Calculated properties

compound  symmetry  case  expt.  theory  remark  result
SnBiSbTe4  -  2D sheet, +3% uniaxial strain in its plane, at right angles to a shortest lattice vector  -  DFT (LDA)  -  calculated smallest valence-to-conduction band gap at the same k-point 0.792 eV
monoclinic ordered Si0.5Ge0.5  #11  -2% biaxial strain in the (001) plane  Si0.5Ge0.5 (diamond-type random alloy, Fd-3m): highest zone-centre phonon 490 cm⁻¹ (film, 300 K, Raman scattering)  DFT (PBEsol)  without LO-TO splitting  maximum zone-center phonon frequency (no LO-TO splitting) 492 cm⁻¹